Calculated properties

In the lab, Sb2O3 (Pccn) shows a band gap of 3.32 eV (powder, UV-Vis diffuse reflectance). Within HSE06@PBE, Sb2O3 (Pccn) is found to have a theoretical smallest direct gap of 2.844 eV.

V3MoC4 (I4/mmm) was studied in HISS, where its density of states within about 0.4 eV of the Fermi level equals 0.412 states/eV per atom.

FePd4Ni4 (I4/mmm) (+1.5% biaxial strain in the (110) plane) was studied in PBEsol, where its density of states within about 0.2 eV of the Fermi level equals 1.038 states/eV per atom, its spin polarisation near the Fermi level equals -67.81 %, its largest spin moment on one atom equals 3.097 μB, its energy relative to the unstrained cell equals 3.563 meV/atom and its mean in-plane stress, positive in tension equals 3.032 GPa.

Within r2SCAN+rVV10, Pb5Te2I6 (C2/m) is found to have a density of 6.704 g/cm³, a mean distance to the nearest neighbour of 3.156 Å, a lattice constant a of 14.18 Å, a lattice constant b of 4.561 Å, a lattice constant c of 15.74 Å and a β of the conventional cell of 92.72 °.

MgZn5S4Se2 (P3m1) (at 1 GPa) was studied in DD-r2SCANH, where its theoretical band gap equals 3.2 eV.

Ba2CoB2O6 (R-3m) (+3.6% biaxial strain in the (0001) plane, other dimensions held) was studied in PBEsol (remark: doubtful: the average over energy may be far from the value at the Fermi level itself, and can even change the other way), where its density of states within about 0.4 eV of the Fermi level equals 0.333 states/eV per atom.

Hf6Ga2B (P4/mmm) was studied in r2SCAN, where its density of states within about 0.2 eV of the Fermi level equals 0.629 states/eV per atom.

Within GFN1-xTB (tight binding), CSi5 (R32) (+1% biaxial strain in the (0001) plane) is found to have a theoretical band gap of 0.4 eV.